- rock-salt magnesium sulfide in Fm$\bar{3}$m, at 15 gigapascals: PET-OMAD-S (machine-learned potential) (remark: without LO-TO splitting) maximum zone-center phonon frequency (no LO-TO splitting) 361 cm-1 [measured: MgS (Fm-3m) at ambient pressure: highest zone-centre phonon = 240 cm⁻¹ (infrared spectroscopy)]
- orthorhombic Si$_2$P$_2$O in Cmc2$_1$: PET-OMAD-S (machine-learned potential) (remark: without LO-TO splitting) maximum zone-center phonon frequency (no LO-TO splitting) 880 cm-1
- tetragonal BiCa$_2$ in I4/mmm: DFT (PBEsol) (remark: without LO-TO splitting) maximum zone-center phonon frequency (no LO-TO splitting) 217 cm-1
- tetragonal ZnCaO$_2$ in I4$_1$/amd: rigid-ion Morse (force field) (remark: without LO-TO splitting) maximum zone-center phonon frequency (no LO-TO splitting) 609 cm-1